H3PO4 in P21/c was studied in PBE, where its formation energy equals -1.52 eV/atom. In experiments on it, the formation enthalpy is -304 kcal/mol, or -1.65 eV/atom. Within B3LYP, thallium lead telluride (Tl<sub>4</sub>PbTe<sub>3</sub>) in I4/mcm is found to have a formation energy of -0.42 eV/atom. half-Heusler SnPdHf was studied in revPBE+D3, where its formation energy equals -0.67 eV/atom. the Zr-Sn compound Zr<sub>5</sub>Sn<sub>3</sub> in P6<sub>3</sub>/mcm was studied in optB86b-vdW, where its formation energy equals -0.60 eV/atom. Measurements on it find a formation enthalpy of -569.6 kJ/mol, or -0.7379 eV/atom (direct synthesis calorimetry).